PET-MAD-S 1.6 (machine-learned potential) gives SrMgPd2Hg in I-4m2, No. 119 a volume of 22.1 Å³/atom.
hybrid DFT (HSE06) predicts that Fe2Sb3 in R-3c, No. 167 ((0001)-plane biaxial strain: -1.5%) has a calculated band gap of 0.00 eV.
When PoCl2 (Pmmm) is measured, the volume is 23.77 Å³/atom (diffraction). HISS gives PoCl2 in Fm-3m, No. 225 a volume of 28.0 Å³/atom.
LMBJ gives Zn2HgS2Te in I-4m2, No. 119 (at a pressure of 6 GPa) a hole mass (harmonic mean over directions) of 0.358 m_e.